tetragonal Sr4Cr3O10 (space group I4/mmm, #139) | r2SCAN+U | largest atomic moment 1.65 μB | magnetisation 0.00 T | lead of parallel spins over the best other order -66 meV per magnetic atom
orthorhombic GdPS (space group Pnma, #62) | r2SCAN meta-GGA | largest atomic moment 6.99 μB | magnetisation 0.00 T | lead of parallel spins over the best other order -4 meV per magnetic atom
monoclinic LiFe2F6 (space group C2, #5) | r2SCAN+U | largest atomic moment 4.07 μB | magnetisation 0.12 T | lead of parallel spins over the best other order -46 meV per magnetic atom
hexagonal Mn2Ge3O8 (space group P63/mmc, #194) | r2SCAN+U+rVV10 | largest atomic moment 4.37 μB | magnetisation 0.00 T | lead of parallel spins over the best other order -3 meV per magnetic atom
rhombohedral RbEuS2 (space group R-3m, #166) | r2SCAN+rVV10 (remark: the magnetic order is undecided) | largest atomic moment 6.31 μB | magnetisation 0.61 T | size of the spin polarisation at Fermi level 100 % | lead of parallel spins over the best other order 0.0 meV per magnetic atom
rhombohedral Mn2AlSbO6 (space group R3, #146) | r2SCAN+U | largest atomic moment 4.20 μB | magnetisation 0.00 T | lead of parallel spins over the best other order -29 meV per magnetic atom
rhombohedral WCl3 (space group R-3c, #167) | r2SCAN+U | largest atomic moment 1.88 μB | magnetisation 0.00 T | lead of parallel spins over the best other order -7 meV per magnetic atom
tetragonal LaMnSbO (space group P4/nmm, #129) | r2SCAN+U | largest atomic moment 4.35 μB | magnetisation 0.00 T | lead of parallel spins over the best other order -248.9 meV per magnetic atom; vs experiment: ordered moment = 3.45 μB (for Mn, 1.5 K, neutron powder diffraction)
NpPd2Si2 (space group I4/mmm) | r2SCAN meta-GGA | largest atomic moment 3.72 μB | magnetisation 0.00 T | size of the spin polarisation at Fermi level 0.0 % | lead of parallel spins over the best other order -27 meV per magnetic atom
hexagonal BaAgSn (space group P63/mmc, #194) | r2SCAN meta-GGA | largest atomic moment 0.05 μB | magnetisation 0.03 T | size of the spin polarisation at Fermi level 61 %
monoclinic Li4OsO5 (space group C2/c, #15) | r2SCAN meta-GGA | largest atomic moment 0.78 μB | magnetisation 0.00 T
NiPO4 (space group Cmcm) | r2SCAN+rVV10 | largest atomic moment 0.99 μB | magnetisation 0.20 T | size of the spin polarisation at Fermi level 80 % | lead of parallel spins over the best other order 7 meV per magnetic atom
rhombohedral MnHf(BO3)2 (space group R-3, #148) | r2SCAN+U | largest atomic moment 4.34 μB | magnetisation 0.00 T | lead of parallel spins over the best other order -1 meV per magnetic atom
Zr13Co14Sn7Te6 (space group R3) | r2SCAN meta-GGA | largest atomic moment 1.63 μB | magnetisation 0.00 T | lead of parallel spins over the best other order -3 meV per magnetic atom
Cs5GdO4 (space group I-4) | DFT (PBE) | largest atomic moment 6.74 μB | magnetisation 0.23 T | lead of parallel spins over the best other order 0.0 meV per magnetic atom
monoclinic BaNbS2 (space group P2/c, #13) | r2SCAN meta-GGA | largest atomic moment 1.50 μB | magnetisation 0.00 T